monoclinic SSe2TeW2 (Cm) by rev-vdW-DF2 -> mean electron mass 0.49 electron masses
(100) monoclinic AuNi2 surface (C2/m), 13.1 Å thin film by MACE-MPA-0 (machine-learned potential) -> surface energy 0.95 J/m²
LaLuO3 (P3m1), (11-20) surface, 7.5 Å film by DFT (PBE) -> electron affinity 1.38 eV
zinc-blende aluminium phosphide by r2SCAN+D3(BJ) -> volume 20.3 Å³ per atom
monoclinic MoSe4Ta (Cm), nanosheet, N = 2 layers by DFT (PBEsol) (remark: doubtful: it includes the strain energy of another functional's geometry) -> cleavage energy 0.14 J/m²
FeB-type titanium monosilicide by DFT (PBEsol) -> energy of formation -0.85 eV per atom [measured: formation enthalpy -143 kJ/mol, or -0.741 eV/atom (mass spectrometry)]
molybdenum(IV) sulfide, nanosheet by DFT (PBEsol) -> calculated widest gap near the Fermi level 1.793 eV, calculated gap between filled and empty levels 1.793 eV
InGa2AlSb4 (Pmm2), neutral Al-on-Ga antisite (site 1 of 2), under -2.25% of biaxial strain in the (100) plane ({100} on the underlying tetragonal axes), 32-atom cell by DFT (PBEsol) -> mean outward shift of the defect site's first shell of neighbours 0.015 Å, largest shift of a host atom 0.016 Å
bcc vanadium by DFT (PBE) -> lattice constant a 2.997 Å, density 6.284 g/cm³, mean distance to the nearest neighbour 2.596 Å, shortest distance between two atoms 2.596 Å [measured: a = 3.03 Å (bcc), density 5.98 g/cm³ (single crystal, 298 K, X-ray diffraction)]
Sn2GeSi2 (Imm2), As substituting for Si (site 3 of 4), 25% As by r2SCAN meta-GGA (remark: doubtful: the k-mesh, or the interpolation on it, may be too coarse) -> lattice constant a 4.372 Å, lattice constant b 4.225 Å, lattice constant c 28.89 Å, mean distance from the doped site to its 4 nearest neighbours 2.481 Å
IrPtSi2, (100) surface slab, thickness ≈ 7 Å, indices referred to the ordered cell, Ru substituted for the outermost Ir by optB88-vdW -> work function 4.97 eV
ZrSi2 (Cmcm), neutral B interstitial, 30-atom cell, Si-rich by PET-MAD-S 1.6 (machine-learned potential) -> defect formation energy 1.56 eV
orthorhombic BiIr2NbS8 (Pmn21), nanosheet, N = 2 layers by r2SCAN+D3(BJ) -> mean distance to the nearest neighbour 2.416 Å, height between the outermost atoms 8.966 Å, mean spacing of the layers 5.766 Å
monoclinic ordered W0.5Mo0.5Se2 (C2/m), nanosheet, 1 ML by PBE+D3(BJ) -> ionization potential 5.17 eV
orthorhombic CMo3NTi (Imm2) by DFT (PBE) -> energy of formation -0.44 eV per atom
BaTiO3 (Amm2), neutral Ba vacancy, under +2.4% of biaxial strain in the (001) plane, 30-atom cell by r2SCAN meta-GGA (remark: doubtful) -> net spin moment of the cell 2 μB, largest spin moment on one atom 0.175 μB
(010) orthorhombic ordered Sn0.5Si0.5O2 surface (Cmmm), 16.1 Å thin film by DFT (PBE) -> electron affinity 5.45 eV
LiH (Fm-3m), neutral H vacancy, 54-atom cell, Li-rich by PET-OMat-S (machine-learned potential) -> defect formation energy 0.37 eV
HfSSe (P21/m), sheet, 3 layers by optB88-vdW -> electron affinity 5.30 eV
(10-10) wurtzite copper(I) hydride surface, 7.3 Å thin film by DFT (PBEsol) -> calculated smallest direct gap 1.170 eV
Sc3Sb5Te12, sheet by DFT (PBE) (remark: doubtful) -> ionization potential 5.09 eV
NbRu2Al (Fm-3m), (110) surface, 6.5 Å film by r2SCAN meta-GGA -> work function 4.54 eV
BaGaSn4 (P3m1) by r2SCAN meta-GGA -> volume 29.1 Å³ per atom
3C-SiC (F-43m) by DFT (PBE) -> volume 10.5 Å³ per atom [measured: volume 10.35 Å³/atom (diffraction)]